Computed values

Within HSE06, PbGe₇O₁₆ in #1 (treated as non-magnetic) is found to have a V/N of 16.3 A^3/atom. Ga₄(P₂O₇)₃ in #18 was studied in HSE06, where its V/N equals 12.0 A^3/atom. In experiments on MnV2O4 (Fd-3m), the volume is 11.04 Å³/atom (diffraction). MnV2O4 in Fd-3m was studied in r2SCAN, where its V/N equals 10.8 A^3/atom. Lu₂Zr₁₁C₁₂ in #147 was studied in r2SCAN, where its V/N equals 13.8 A^3/atom.